DFT results

1. tetragonal CdAlTlTe4 [#82], in the CdAlInTe4 lattice: DFT-LDA (remark: doubtful) mean electron effective mass 0.39 m_e
2. trigonal Ge2SbAsTe5 [#156], ε_[1-100] = -1.6%, uniaxial: HSE06@PBE (remark: doubtful: the step to a band edge, which was taken from another method's bands, may not hold here) calculated smallest direct gap 0.376 eV
3. monoclinic HfSiN2O [#9]: GGA-PBE formation energy -1.9 eV/atom
4. orthorhombic TiGe2 (titanium digermanide) [#71]: GGA-PBE volume 16 Å³/atom; vs measured: TiGe2 (Fddd): volume = 15.97 Å³/atom (diffraction)
5. orthorhombic K2NaGaAs2 [#72]: GGA-PBEsol mean electron effective mass 0.12 m_e
6. orthorhombic Mn5FeGe2 [#38], +3% [100]/[010] shear strain: GGA-PBEsol mean distance to the nearest neighbour 2.466 Å, shortest distance from Mn to its first shell of neighbours 2.447 Å, longest distance from Mn to its first shell of neighbours 2.648 Å
7. trigonal ZrTaAlC [#164]: DFT-LDA density of states within about 0.2 eV of the Fermi level 0.338 states/eV per atom
8. monoclinic YGaAlN3 [#4], ε_[010] = +0.8%, uniaxial: GGA-PBE longest distance from N to its first shell of neighbours 2.023 Å, mean transverse strain -0.221 %
9. willemite-II trisilicon tetranitride, +2% strain along [111], no Poisson relaxation: GGA-PBEsol mean distance to the nearest neighbour 1.753 Å, shortest distance from N to its first shell of neighbours 1.752 Å, longest distance from N to its first shell of neighbours 1.765 Å
10. trigonal ordered Ge0.25Si0.75C [#156]: PET-OMat-S (machine-learned potential) formation energy -0.1 eV/atom
11. orthorhombic MoAg [#65], +2% strain along [001], no Poisson relaxation: PET-OMAD-S (machine-learned potential) lowest optical phonon at the zone centre (negative if imaginary) 57.32 cm⁻¹
12. CsCl-type LaZn, biaxial ε_∥ = -1%, (111) plane: GGA-PBE (remark: without LO-TO splitting) highest zone-center phonon frequency 120 cm-1
13. C15 ZrV2: GGA-PBEsol density of states within about 0.2 eV of the Fermi level 1.920 states/eV per atom
14. tetragonal Ga2NP [#115]: PET-MAD-S 1.6 (machine-learned potential) shear modulus (Hill average) 71.09 GPa, Young's modulus (Hill average) 178.8 GPa, elastic constant C11 236.6 GPa, elastic constant C12 46.92 GPa, elastic constant C13 92.08 GPa, elastic constant C33 170.4 GPa
15. trigonal Mo2SSe2Te [#156], biaxial ε_∥ = +1%, (0001) plane: PBE+D3(BJ) calculated band gap 0.3 eV
16. cubic HfPtSi [#216]: GW (G0W0 from PBE) calculated smallest direct gap 2.490 eV
17. H2SeO4 [P212121], +1% uniaxial strain along [010], other dimensions held: rev-vdW-DF2 energy relative to the unstrained cell -0.058 meV/atom, uniaxial stress, positive in tension 0.367 GPa
18. monoclinic BaPbZr2O6 [#8]: HSE06@PBE calculated smallest direct gap 5.379 eV
19. TiO2-II [Pbcn], +1% biaxial strain in the (010) plane, other dimensions held: PET-MAD-S 1.6+D3(BJ) (machine-learned potential) energy relative to the unstrained cell 3.238 meV/atom, mean in-plane stress, positive in tension 5.023 GPa
20. trigonal ZnCdSeTe [#156], +2% biaxial strain parallel to (11-20), zero out-of-plane strain: PBEsol+D3(BJ) (remark: doubtful: the gap is so narrow that the bands may be crossed or inverted) calculated smallest direct gap 0.080 eV
21. monoclinic ordered Hf0.5Ti0.5O2 [#12], ε_[010] = -3%, uniaxial: GGA-PBEsol volume 13 Å³/atom
22. hexagonal La2Ni2I [#187], biaxial ε_∥ = -0.75%, (11-20) plane: GGA-PBE volume 27 Å³/atom
23. hexagonal WS2 (tungsten(IV) sulfide) [#194], in the WSe2 lattice: DFT-LDA bulk modulus 24 GPa; vs measured: unstrained WS2 (P63/mmc): bulk modulus = 61 GPa
24. tetragonal Li5TiNAs2 [#123]: GGA-PBEsol volume 13 Å³/atom
25. monoclinic Mn3PtTe4 [#12], (010)-layered antiferromagnetic order: DFT-LDA density of states within about 0.4 eV of the Fermi level 0.855 states/eV per atom, largest spin moment on one atom 3.250 μB, energy relative to the ferromagnetic start 4.66 meV per Mn atom
26. wurtzite Si0.5Ge0.5, biaxial ε_∥ = +1%, (0001) plane: HSE calculated band gap 0.9 eV; vs measured: Si0.5Ge0.5 (alloy, amorphous): optical gap = 1.43 eV (film, hydrogenated a-Si,Ge:H, about 50 at.% Ge, magnetron sputtered, Tauc plot)
27. cubic CdCuAl4O8 [#216], biaxial ε_∥ = -1%, (001) plane: GGA-PBE largest spin moment on one atom 0.599 μB, energy relative to the unstrained cell 1.069 meV/atom, mean in-plane stress, positive in tension -1.645 GPa
28. orthorhombic ordered Mg0.25Zn0.75O [#38], ε_[001] = +1.5%, uniaxial: r2SCAN+D4 calculated band gap 1.7 eV; vs measured: Mg0.25Zn0.75O (alloy, P63mc): band gap = 3.83 eV (film, optical absorption)
29. trigonal ordered Mg0.5Zn0.5Se [#156], +1% strain along [1-100], no Poisson relaxation: HSE06+SOC calculated band gap 2.4 eV
30. Sb2SeTe2, atomically thin sheet, strained -0.8% along both in-plane axes: GGA-PBEsol energy relative to the unstrained cell 1.125 meV/atom, mean in-plane stress, positive in tension -0.707 N/m
31. MgLa2SiO6 [P4/mmm]: r²SCAN volume 11 Å³/atom
32. orthorhombic Pd5In3 [#55]: PET-OMat-S (machine-learned potential) volume 17 Å³/atom; vs measured: volume = 16.35 Å³/atom (diffraction)